{"formula": "sodium metaborate", "sg": "R-3c", "xc": "r²SCAN", "cohesion energy [eV/atom]": 5.67}
{"formula": "HgF2", "sg": "Fm-3m", "xc": "B3LYP", "calculated band-gap energy [eV]": 3.06}
{"formula": "tungsten tetraboride", "sg": "P6_3/mmc", "xc": "vdW-DF3-opt2", "aggregate shear modulus [GPa]": 210, "orientation-averaged Young's modulus [GPa]": 510, "aggregate Poisson's ratio": 0.216, "elastic stiffness coefficient c11 [GPa]": 560, "elastic stiffness coefficient c12 [GPa]": 125, "elastic stiffness coefficient c13 [GPa]": 106}
{"formula": "hcp Cd", "sg": "P63/mmc", "xc": "MS2", "aggregate shear modulus [GPa]": 28.6, "orientation-averaged Young's modulus [GPa]": 73.8, "aggregate Poisson's ratio": 0.293, "elastic stiffness coefficient c11 [GPa]": 141, "elastic stiffness coefficient c12 [GPa]": 50.4, "elastic stiffness coefficient c13 [GPa]": 40.5, "measured": "shear modulus = 24.5 GPa (hcp (Mg type)), Young's modulus = 55 GPa (hcp, average), Poisson's ratio = 0.29 (hcp), C11 = 115.8 GPa (single crystal, 298 K), C12 = 41 GPa (hcp (Mg type), single crystal), C13 = 39.9 GPa (hcp, single crystal, 300 K, adiabatic)"}
{"formula": "boron antimonide", "sg": "F-43m", "xc": "HSE06", "formation enthalpy [eV/atom]": 0.30}
{"formula": "potassium hexafluoroyttrate", "sg": "P2_1/c", "xc": "revPBE+D3", "formation enthalpy [eV/atom]": -3.36}
{"formula": "Cd3Cs2Te4", "sg": "Ibam", "xc": "revTPSS", "formation enthalpy [eV/atom]": -0.72}
{"formula": "calcium gallate", "sg": "Pna2_1", "xc": "r2SCANh", "εs": 11.2, "measured": "CaGa2O4 (phase not stated): static permittivity = 10.6 (ceramic, at microwave frequency, sintered at 1275 C)"}
{"formula": "A15 IrV3", "sg": "Pm-3n", "xc": "LAK", "a-axis length [angstrom]": 4.802, "measured": "a = 4.786 Å (diffraction)"}
{"formula": "c-boron phosphide", "xc": "MS2", "aggregate shear modulus [GPa]": 178, "orientation-averaged Young's modulus [GPa]": 399, "aggregate Poisson's ratio": 0.123, "elastic stiffness coefficient c11 [GPa]": 370, "elastic stiffness coefficient c12 [GPa]": 79.9, "elastic stiffness coefficient c13 [GPa]": 79.9, "measured": "shear modulus = 157 GPa (polycrystal, derived from nanoindentation modulus and X-ray bulk modulus), Young's modulus = 324 GPa, Poisson's ratio = 0.19, C11 = 315 GPa (cubic, single crystal, 298 K), C12 = 100 GPa (zincblende, 298 K, Brillouin scattering)"}
{"formula": "rocksalt europium(II) selenide", "sg": "Fm-3m", "xc": "PBE+D3", "formation enthalpy [eV/atom]": -2.10, "measured": "formation enthalpy = -450.4 kJ/mol (298.15 K, derived from mean atomisation enthalpy, Knudsen effusion mass spectrometry)"}
{"formula": "Eu2Ge2OS6Zn", "sg": "P-42_1m", "xc": "RPBE", "formation enthalpy [eV/atom]": -1.17}
{"formula": "V2GeC", "sg": "P63/mmc", "xc": "BLYP", "elastic stiffness coefficient c33 [GPa]": 237, "elastic stiffness coefficient c44 [GPa]": 114, "elastic stiffness coefficient c66 [GPa]": 74.5}
{"formula": "chalcopyrite copper gallium disulfide", "sg": "I-42d", "xc": "PBE0", "a-axis length [angstrom]": 5.358, "lattice parameter c [angstrom]": 10.529, "measured": "a = 5.36, c = 10.49 Å (tetragonal)"}
{"formula": "InP2Se6Tl", "sg": "P-1", "xc": "r2SCANh", "calculated band-gap energy [eV]": 2.39}
{"formula": "wurtz-kesterite Li2Se4SnZn", "xc": "rVV10", "average volume per atom [A^3/atom]": 25.5, "measured": "volume = 24.45 Å³/atom (296 K, diffraction)"}